Crystal  Symmetry  Case  Functional  Remark  Result  experiment
tetragonal H4Li2Mg  P4122  -  Boltzmann transport at a constant relaxation time (r²SCAN's bands fitted to HSE06's, with spin-orbit coupling)  -  power factor S²σ at optimal electron doping at 600 K for a relaxation time of 10 fs 29.0 μW/(cm K²); best-axis power factor S²σ at optimal electron doping at 600 K for a relaxation time of 10 fs 29.2 μW/(cm K²); maximum p-type power factor at 600 K (τ = 10 fs) 44.6 μW/(cm K²); doping-optimized p-type power factor along the most favorable axis at 600 K for a 10 fs scattering time 50.7 μW/(cm K²); conductivity mass for n-type doping of 10²¹ cm⁻³ at 600 K 0.73 m_e; Seebeck coefficient at 600 K and an electron concentration of 10²¹ cm⁻³ in the constant relaxation time approximation -85 uV/K  -
cubic MgRh2Sn  Fm-3m  -  phonons alone in PBEsol, at 300 K  -  electronic mean free path ℓ at T = 300 K 31.3 nm  -
tetragonal MgSi2Th2  P4/mbm  wavelength: 633, thickness: 10  GGA-PBEsol  -  CIELAB b* -2; C*_ab 3; fraction of incident solar radiation absorbed by a flat surface 40 %; T_vis (daylight, 10 nm thick film) 17 %; width of the hyperbolic energy window 0.00 eV; absolute reflectance anisotropy between polarizations at 633 nm 1 points  -
rhombohedral Cl3CsGe  R3m  -  r²SCAN+rVV10  -  pressure coefficient of the mean refractive index 138.74 10⁻³ per GPa; maximum stress-optic coefficient 70.04 per TPa; largest longitudinal-mode acousto-optic figure of merit 392.9 10⁻¹⁵ s³/kg  -
Pb2IF3  P4/nmm  -  r²SCAN+rVV10  -  lowest optical phonon frequency at Γ 26 1/cm; highest zone-centre vibrational frequency including the LO shift 336 1/cm; smallest eigenvalue of the total (electronic + ionic) static dielectric tensor 12.58  -
hexagonal AsBaPt  P63/mmc  -  r²SCAN+rVV10  -  ρ_calc 8.80 g/cm^3; cohesive energy per atom 4.92 eV atom⁻¹; DOS at E_F 0.785 per eV per atom  -
rhombohedral CdGaSSb  R3m  temperature: 300, grain: 50  Boltzmann equation in PET-MAD (on a structure that the potential relaxed and DFT didn't)  -  directionally averaged lattice contribution to the thermal conductivity at 300 K (MLFF + BTE) 11.10 W/mK; highest principal lattice thermal conductivity at 300 K from the Peierls–Boltzmann equation with a machine-learned force field 11.70 W/mK; lattice thermal conductivity along the least conductive direction at 300 K (BTE, machine-learned potential) 9.80 W/mK; κ_ph anisotropy ratio (max/min, 300 K, MLFF + BTE) 1.20; average lattice thermal conductivity without isotope scattering at 300 K from the Boltzmann transport equation with a machine-learned interatomic potential 11.30 W/mK; MLIP-BTE average phonon linewidth normalized by frequency at 300 K 1.1 %  -
monoclinic B4C4Lu6O22  P21/c  -  r2SCAN meta-GGA  -  E_compound − E_competing phases 48 meV per atom  -
orthorhombic P2PdRb2  Cmcm  -  r²SCAN+rVV10  -  highest value of the Brillouin figure n⁷p²/(ρv) 1782.4 10⁻⁹ m² s/kg; pressure coefficient of the mean refractive index 33.62 10⁻³ per GPa; maximum stress-optic coefficient 45.1 per TPa; largest longitudinal-mode acousto-optic figure of merit 67.89 10⁻¹⁵ s³/kg  -
monoclinic O4SeTe  Cc  -  r²SCAN+rVV10  -  volume 15.7 Å³/atom  O4SeTe (P1): volume = 15.14 Å³/atom (diffraction)
monoclinic ClSSc  P21/m  -  rev-vdW-DF2  -  net spin moment 0.00 μB per atom  -
hexagonal AlB4Mg  P6/mmm  -  anisotropic Eliashberg theory in r²SCAN  -  Tc within anisotropic Migdal-Eliashberg theory at the r2SCAN level 0.0 K  AlB4Mg (phase not stated): superconducting temperature = 12 K
rhombohedral InNi3PbS2  R-3m  -  r2SCAN meta-GGA  -  ρ_calc 7.92 g/cm^3; E_compound − E_competing phases 9 meV per atom; cohesive energy per atom 4.01 eV atom⁻¹; DOS at E_F 0.47 per eV per atom  -
rhombohedral Li3Pd2  R-3m  -  r2SCAN meta-GGA  -  heat of formation -0.32 eV atom⁻¹  -
rock salt CTh  -  -  r2SCAN meta-GGA  -  highest Γ-point phonon frequency without LO–TO splitting 121 1/cm; lowest optical phonon frequency 121 1/cm; RMS phonon frequency 85 1/cm  -
monoclinic NbO6Rb2Ta  C2/m  -  r2SCAN meta-GGA  -  heat of formation -2.79 eV atom⁻¹  -
orthorhombic F4Mn  Pna21  temperature: 300  r²SCAN+U  -  relative weight of four-phonon processes in the scattering of heat-conducting phonons at 300 K (r2SCAN+U Boltzmann transport) 33 %; Λ_50 (r2SCAN+U phonon BTE, 300 K) 8.5 nm  -
rhombohedral Cs2O4W  R3m  -  r2SCAN meta-GGA  -  volume 29.9 Å³/atom  -
tetragonal As3Cd4Cs  P4/mmm  element: Cs  PET-MAD, harmonic, on a structure that the potential relaxed and DFT didn't  -  MLIP-predicted per-axis RMS thermal displacement of Cs atoms at 298 K 0.158 Å  -
Hg2Zn3(CN)4Cl2  C222  -  r²SCAN+rVV10  without LO-TO splitting  highest phonon wavenumber at q = 0 (without LO–TO splitting) 2264 1/cm  -
tetragonal GeInPt5  P4/mmm  -  r2SCAN meta-GGA  -  electrical resistivity at 300 K 15.8 micro-ohm cm  -
monoclinic As11P3Sr3  P21  -  r²SCAN+rVV10  -  net spin moment 0.00 μB per atom  -
HfBe4Zn  P-6m2  -  GGA-PBE  -  degree of current spin polarization (negative when minority-spin dominated) 0.0 %  -
α-NaOH  Cmcm  -  r²SCAN+rVV10  -  volume 10.2 Å³/atom  NaOH (P21/m): volume = 10.98 Å³/atom (diffraction)